hcp Y (P63/mmc), +1.5% biaxial strain in the (0001) plane, other dimensions held by r2SCAN meta-GGA => bulk resistivity × MFP, basal plane 17.36 10⁻¹⁶ Ω m², ρ$_{0}$ × λ (∥ c) 6.514 10⁻¹⁶ Ω m², strain energy per atom 4.692 meV per atom, mean in-plane normal stress in the tension-positive convention 1.504 GPa
NaSe$_{2}$Y (R$\bar{3}$m), -2.4% biaxial strain in (0001), no Poisson relaxation by DFT (PBEsol) => calculated electronic band gap 1.48 eV
D022 Al$_{3}$Ti, +1.5% (001) biaxial strain by DFT (PBEsol) => bulk resistivity × MFP, basal plane 14.16 10⁻¹⁶ Ω m², ρ$_{0}$ × λ (∥ c) 14.59 10⁻¹⁶ Ω m², strain energy per atom 5.989 meV per atom, mean in-plane normal stress in the tension-positive convention 3.799 GPa
HfSiC2 (R3m) by r2SCAN meta-GGA (remark: doubtful) => formation energy from the elements -0.17 eV per atom
F$_{2}$Hg (Fm$\bar{3}$m) by DFT (PBEsol) => average electron effective mass 0.26 mₑ
rutile O$_{2}$Rh by DFT (PBEsol) => basal-plane ρ$_{e}$-ph at 300 K 9.442 uOhm cm, phonon-induced electrical resistivity in the c direction at 300 K 12.37 uOhm cm, electron-phonon coupling parameter 0.172, conduction-electron mean free path at 300 K 11.93 nm; vs experiment: O2Rh (P42/mnm): resistivity 80 μΩ cm (film, 295 K)
C$_{3}$TaTiW (I4mm) by PET-OMat-S (machine-learned potential) => formation energy from the elements -0.49 eV per atom
β-cristobalite SiO2 (I-42d), +0.75% biaxial strain in the (001) plane by r2SCAN meta-GGA => cell volume per atom 15.2 A^3/atom; vs experiment: unstrained SiO2 (P3121): volume 12.58 Å³/atom (diffraction)
GeS (R3m) by DFT (PBEsol) => softest optical mode frequency at q = 0 (negative if unstable) 88.79 cm^-1
B1 PbSe, under 8 GPa pressure by DFT (PBE) (remark: doubtful) => linear CTE α$_{avg}$ (300 K) 9.440 ppm/°C, heat-capacity-weighted average of the mode Grüneisen parameters at 300 K 1.480; vs experiment: PbSe (NaCl type, Fm-3m) at ambient pressure: Grüneisen parameter 1.65; PbSe (rock-salt, Fm-3m) at ambient pressure: linear thermal expansion coefficient 19 10⁻⁶/K (300 K)
Cd$_{2}$SSe (Cm) by DFT (PBEsol) => cell volume per atom 26.5 A^3/atom
Ba2AsCl (R-3m) by DFT (PBEsol) => C$_{33}$ 32.82 GPa, C$_{44}$ 18.80 GPa, polycrystalline Poisson's ratio ν (Hill average) 0.260, longitudinal wave velocity of the polycrystalline aggregate 3.312 km s⁻¹, transverse sound velocity v$_{t}$ of the polycrystalline aggregate 1.888 km s⁻¹, θ$_{D}$^el 190.8 K
CaO$_{4}$Zn$_{3}$ (P$\bar{4}$3m) by DFT (PBE) => average electron effective mass 0.25 mₑ
NaCl-type CdTe by BLYP => cell volume per atom 30.3 A^3/atom; vs experiment: CdTe (F-43m): volume 34.01 Å³/atom (diffraction)
AlAs$_{2}$B (P$\bar{4}$m2) by DFT (PBEsol) => mass density 4.318 g/cm³, mean nearest-neighbour (NN) spacing 2.216 Å, a-axis length 3.647 Å, unit-cell edge length c 5.427 Å, mean As-site bond distance (CN = 4) 2.279 Å
hexagonal close-packed Ca, relaxed from Cmcm by r2SCAN meta-GGA => bulk resistivity × MFP, basal plane 18.34 10⁻¹⁶ Ω m², ρ$_{0}$ × λ (∥ c) 14.23 10⁻¹⁶ Ω m², E − E$_{fcc}$ 6.44 meV per atom
CaIn$_{2}$ (P6$_{3}$/mmc) by r2SCAN meta-GGA => density of states within about 0.2 eV of the Fermi energy 0.121 states/eV per atom
In (I4/mmm) by DFT (PBEsol) => electron-phonon resistivity at 300 K 7.7 uOhm cm; vs experiment: resistivity 8.37 μΩ cm (body-centred tetragonal, 293 K)
lime (CaO), under 16 GPa pressure by DFT (PBEsol) => B$_{0}$ 182 GPa; vs experiment: CaO (Fm-3m) at ambient pressure: bulk modulus 114 GPa
CsCl-type GaRu by DFT (PBEsol) => B$_{0}$ 228 GPa
CoAgAl3 (P3m1) by DFT (PBE) (remark: doubtful: it includes the strain energy of another functional's geometry) => formation energy from the elements -0.27 eV per atom
VSe (P63/mmc), on the lattice of NiSe by DFT (PBEsol) => density of states within about 0.2 eV of the Fermi energy 1.075 states/eV per atom, average electron speed at the Fermi level 2.820 10⁵ m/s, electron spin polarization in an energy window around E$_{F}$ 2.49 %, maximum local spin moment 0.911 μB, Drude plasma energy ħω_p averaged over directions 4.589 eV, free-carrier plasma energy in the ab plane 4.068 eV
antiperovskite Sc3InN (Pm-3m) by PET-OMat-S (machine-learned potential) => cell volume per atom 17.9 A^3/atom; vs experiment: volume 17.60 Å³/atom (diffraction)
LaB6 (Pm-3m), at 10 GPa by DFT (PBEsol) => density of states within about 0.2 eV of the Fermi energy 0.120 states/eV per atom